Simulation summary

formula & space group & case & expt. & theory & remark & result \\
\hline
Sr2Pt4Ga3Al & P-4m2 & - & - & PBEsol & - & mean atomic volume 19.2 Å³ per atom \\
TaS$_2$H & R3m & - & - & rVV10 & - & m$_h$* (harmonic average over directions) 0.939 m0 \\
MgZn$_6$Se$_5$Te$_2$ & R3m & -1.6% biaxial strain in the (0001) plane & - & PBEsol & - & strain energy 4.759 meV per atom; avg. in-plane stress (+ = tension) -1.872 GPa \\
In$_3$Ga$_2$N$_2$Sb$_3$ & C2 & - & - & r2SCAN & - & average distance from the N site to its 4 nearest neighbors 2.167 Å \\
rhombohedral BiAlO3 & R3c & - & - & PBEsol & - & bulk modulus B 141 GPa \\
HgGa$_4$As$_4$S & R3m & - & - & PBEsol & - & mean atomic volume 23.2 Å³ per atom \\
copper cadmium germanium sulfide & Aem2 & - & Cu2CdGeS4 (Pmn21): band gap 2.04 eV (powder, external quantum efficiency edge) & SCAN0 & - & calculated energy band gap 2.31 eV \\
CoIn6 & P4/mmm & -2% uniaxial strain along [100] & - & HISS & - & mean atomic volume 22.5 Å³ per atom \\
Nb-Mo-Ni compound Nb$_3$Mo$_3$Ni$_2$ & P4mm & - & - & r2SCAN & - & second-order elastic constant C$_{33}$ 294.6 GPa; second-order elastic constant C$_{44}$ 83.44 GPa; Poisson's ratio (Voigt–Reuss–Hill average) 0.346; longitudinal sound velocity v$_l$ (polycrystalline) 5.753 km/s; transverse sound velocity v$_t$ of the polycrystalline aggregate 2.791 km/s; Debye temperature from elastic wave velocities 376.1 K \\
arsenic(III) oxide & R3m & - & As2O3 (monoclinic, P21/c): band gap 4.0 eV & GLLB-SC & - & calculated direct gap E$_g$,dir 5.307 eV \\
Zr3Hf2TiGe2P & Ama2 & - & - & optPBE-vdW & - & DOS near E$_F$ (about ±0.4 eV) 0.472 states/eV per atom \\
Pb$_4$CdS$_3$Se$_2$ & I4/mmm & -2.4% uniaxial strain along [001] & - & HSE06 & - & calculated energy band gap 0.90 eV \\
Ba2MgBi2 & Cmc21 & - & - & r2SCAN+rVV10 & doubtful: it includes the strain energy of another functional's geometry & formation energy -1.02 eV/atom \\
Fe-Co-Al compound FeCo$_5$Al$_4$ & P4/mmm & at 5 GPa & - & MN15-L & - & calculated energy band gap 0.00 eV \\
magnesium aluminum sulfide (Mg$_3$Al$_2$S$_6$) & R3 & - & - & PBEsol & - & calculated direct gap E$_g$,dir 2.944 eV \\
Rh-Pt-Ru compound RhPt$_5$Ru$_4$ & P4/mmm & - & - & SOGGA & doubtful: it includes the strain energy of another functional's geometry & formation energy 0.05 eV/atom \\
zinc lutetium aluminum selenide (ZnLuAlSe$_4$) & I-4 & - & - & BEEF-vdW & - & formation energy -1.05 eV/atom \\
Sn5S2Te3 & R-3m & - & - & PET-OMAD-S (machine-learned potential) & - & lowest zone-center optical phonon frequency (negative if imaginary) 22.04 cm^-1 \\
Bi$_2$CN$_2$O$_2$ & P-3m1 & -1.2% biaxial strain in the (10-10) plane & - & rSCAN & - & calculated direct gap E$_g$,dir 2.660 eV \\
W$_3$ZrS$_7$Te & P3m1 & at 4 GPa & - & TM & - & calculated energy band gap 0.00 eV \\
lanthanum iron tin nitride (LaFeSnN) & P4/nmm & spins ferromagnetic & - & PBEsol & - & calculated energy band gap 0.00 eV \\
CaZrSeO6 & P312 & -0.8% biaxial strain in the (11-20) plane & - & PET-OMAD-S+D3(BJ) (machine-learned potential) & - & mean atomic volume 12.4 Å³ per atom \\
Sc$_6$AsS$_4$ & Cmcm & - & - & r2SCAN & - & formation energy -1.87 eV/atom \\
SnSiO$_4$ & Pmma & - & - & HSE06 & - & relative energy vs. F-43m ordering 34.13 meV per atom \\